r2SCAN+rVV10 predicts that Hf₂SnS₄Se₂ in P3m1 (at a pressure of 2 GPa) has an average volume per atom of 22.3 Å³ per atom.
PBEsol gives Ta₃VAu₂ in P1 an average volume per atom of 16.6 Å³ per atom.
SevenNet-l3i5 (machine-learned potential) predicts that NaSr₂Ca₂B₃N₆ in Fmmm has an average volume per atom of 14.6 Å³ per atom.
vdW-DF2 gives AuGaS₂ in I4̄2d an average volume per atom of 24.4 Å³ per atom.
r2SCAN predicts that Pt₃AgAu in Cm (Cm configuration) has an average volume per atom of 16.0 Å³ per atom.
r2SCAN gives Au₈Ag₃ in C2/m an average volume per atom of 17.5 Å³ per atom.
SevenNet-0+D3(BJ) (machine-learned potential) predicts that H₄GeNBr₃ in R3 has an average volume per atom of 20.1 Å³ per atom.
EAM (force field) predicts that Ta7Co6 in R-3m (at 3 GPa) has an average volume per atom of 14.3 Å³ per atom.
PBEsol predicts that SiGe in I-4 has an average volume per atom of 21.4 Å³ per atom.
PBEsol gives MgVPO₆ in Cm an average volume per atom of 11.9 Å³ per atom.
rev-vdW-DF2 gives ordered InTe₀.₅Se₀.₅ in P3m1 (ordered P3m1 structure with 0% unlike-atom pairs) an average volume per atom of 32.9 Å³ per atom.
PBEsol gives PdCo2Sn4 in C2/m an average volume per atom of 18.2 Å³ per atom.
r2SCAN gives TaVN₂ in P3̄m1 an average volume per atom of 9.8 Å³ per atom.
Measurements on unstrained Ti4AlN3 (P63/mmc) find a volume of 11.33 Å³/atom (diffraction). r2SCAN+D3(BJ) gives 413 MAX phase Ti₄AlN₃ ((101̄0)-plane biaxial strain: +3%) an average volume per atom of 11.6 Å³ per atom.
PBEsol gives tetragonal TmAgTe₂ an average volume per atom of 28.1 Å³ per atom.
HSE06 predicts that PbSrPBr in R3m has an average volume per atom of 32.1 Å³ per atom.